GGA-PBEsol predicts that MoMn2O6 (space group P-31m, no. 162) (remark: doubtful) has a formation enthalpy of -1.84 eV atom⁻¹.

RPA@r²SCAN gives YGa4N5 (space group I4/m) a formation enthalpy of -0.45 eV atom⁻¹.

GGA-PBEsol gives MgZnSnO4 (space group Imma, no. 74) a formation enthalpy of -1.97 eV atom⁻¹.

SevenNet-0 (machine-learned potential) predicts that RuNiGe (space group P4/nmm, no. 129) has a formation enthalpy of -0.25 eV atom⁻¹.

r²SCAN+SOC predicts that In3BP3Sb (space group Amm2) has a formation enthalpy of -0.13 eV atom⁻¹.

rVV10 predicts that Re9C2N (space group P-62m, no. 189) (remark: doubtful: it includes the strain energy of another functional's geometry) has a formation enthalpy of -0.02 eV atom⁻¹.

r²SCAN predicts that LaEu3Fe4C4 (space group I4mm, no. 107) has a formation enthalpy of -0.07 eV atom⁻¹.

HSE gives RuRh3 (space group Pmmm) (remark: doubtful: it includes the strain energy of another functional's geometry) a formation enthalpy of 0.03 eV atom⁻¹.

LDA gives Cu2P (space group Fm-3m) a formation enthalpy of -0.11 eV atom⁻¹.

r²SCAN+rVV10 gives SnZnS2 (space group R3m, no. 160) a formation enthalpy of -0.60 eV atom⁻¹.

optB88-vdW predicts that Rb2NaRhI6 (space group P-3m1) has a formation enthalpy of -1.29 eV atom⁻¹.

GGA-PBEsol predicts that Y4GaSi3 (space group Cm, no. 8) has a formation enthalpy of -0.88 eV atom⁻¹.

SevenNet-0 (machine-learned potential) predicts that Ba2Ag5AsSe5S (space group Cm, no. 8) has a formation enthalpy of -0.65 eV atom⁻¹.

RPA@r²SCAN predicts that SnTe3 (space group P4/mmm, no. 123) has a formation enthalpy of -0.05 eV atom⁻¹.

GGA-PBEsol predicts that RuSe2 (space group P42/mnm, no. 136) has a formation enthalpy of -0.16 eV atom⁻¹. Experiment gives RuSe2 (Pa-3) a formation enthalpy of -162.1 kJ/mol (298.15 K, static decomposition pressures).

optPBE-vdW gives NaAuICl (space group R3m, no. 160) a formation enthalpy of -1.00 eV atom⁻¹.

HSE06+D3(BJ) predicts that HfZrTiSSe5 (space group P1, no. 1) has a formation enthalpy of -1.49 eV atom⁻¹.

r²SCAN predicts that CaPtGeSi2 (space group I4mm, no. 107) has a formation enthalpy of -0.64 eV atom⁻¹.

r²SCAN predicts that Cd7S4Te3 (space group Imm2, no. 44) has a formation enthalpy of -0.68 eV atom⁻¹.

AM05 predicts that Sc2Al3Ge (space group R-3m, no. 166) has a formation enthalpy of -0.51 eV atom⁻¹.

r²SCAN predicts that Na2Sb2STe2Se (space group P1) has a formation enthalpy of -0.63 eV atom⁻¹.

r²SCAN+rVV10 predicts that TlGa3Al2As6 (space group P3m1, no. 156) (remark: doubtful: it includes the strain energy of another functional's geometry) has a formation enthalpy of -0.36 eV atom⁻¹.

HSE predicts that Zn2HfSnO6 (space group R3, no. 146) has a formation enthalpy of -2.17 eV atom⁻¹.

optB88-vdW gives PtZr2S3Se3 (space group P3m1) (remark: doubtful: it includes the strain energy of another functional's geometry) a formation enthalpy of -1.21 eV atom⁻¹.